Task: estimate the r2SCAN+U result for MnGeSiO6 (Pmn21).
Answer: ρ_calc 5.30 g cm⁻³ and E_hull (compound itself excluded from the hull) 71 meV atom⁻¹

Task: estimate the r2SCAN+rVV10 result for HgSc2SiO6 (C2/c).
Answer: magnetic moment 0.00 μB/atom

Task: estimate the HSEsol result for Th3SbAs3 (P213).
Answer: volume per atom 25.5 Å3/atom

Task: estimate the r2SCAN+rVV10 result for Bi2GeSe5 (P21/m).
Answer: formation energy per atom -0.35 eV/atom

Task: estimate the r2SCAN+U result for SrV4O9 (P4/n).
Answer: volume per atom 13.3 Å3/atom
As measured, it has a volume of 13.19 Å³/atom (diffraction).

Task: estimate the r2SCAN+U result for BiFe2SbO8 (Imm2).
Answer: volume per atom 11.6 Å3/atom

Q: What does hybrid DFT (HSE06) give for BeAl2GeO6 (Pna21) (no spin)?
A: The computed band-gap energy is 6.51 eV.

Q: What does diffusion Monte Carlo on cohesion (with LDA's fixed nodes, against r2SCAN) give for CsCN (R3m)?
A: The DMC correction to E_coh is 0.09 eV/atom.

Task: estimate the r2SCAN+U result for NiFe2O4 (C2/m).
Answer: volume per atom 10.2 Å3/atom

Q: What does DFT (r2SCAN) give for Ca3MoO5 (P21)?
A: The maximum local moment m_max is 0.91 μB, the J_s is 0.00 T and the energy by which FM order is favored over the best competing order is -40 meV per magnetic atom.

Q: What does r2SCAN+U give for Mg12Cd2Zn4Ni3O21 (P-3m1)?
A: The computed band-gap energy is 1.00 eV.

Task: estimate the DFT (r2SCAN) result for W3SiN6 (P21).
Answer: magnetic moment 0.00 μB/atom